* Ti12AuSn3 [Pmmm]: r²SCAN net moment 0.20 μB/atom
* CrRh₆Al [P4/mmm, tetragonal]: r²SCAN net moment 0.00 μB/atom
* Ba2NiZrS5 [Cmc21]: r2SCAN+rVV10 net moment 0.00 μB/atom
* Ni₂RuS₄ [Imma, orthorhombic]: r²SCAN net moment 0.12 μB/atom
* MnPd₁₄Ag [P4/mmm, tetragonal]: r²SCAN net moment 0.53 μB/atom
* Ba₈Zn₂Ga [C2/m, monoclinic]: r²SCAN net moment 0.02 μB/atom
* C₃₆H₂₈CuN₂O₂ [P1̄, triclinic]: r2SCAN+rVV10 net moment 0.01 μB/atom
* BaRhAsO₆ [P312, trigonal]: r²SCAN net moment 0.00 μB/atom
* FeNi [P6̄m2, hexagonal]: r²SCAN net moment 1.71 μB/atom; vs measured: Fe0.5Ni0.5 (alloy, Fm-3m): saturation moment per atom 1.69 μB (experimental value quoted from Swartzendruber et al.)
* Ba₃PtP [P2₁/c, monoclinic]: r2SCAN+rVV10 net moment 0.14 μB/atom
* Li6MnBr8 [Fm-3m]: r2SCAN+U net moment 0.00 μB/atom
* MgCoIrGa [F4̄3m, cubic]: r²SCAN net moment 0.00 μB/atom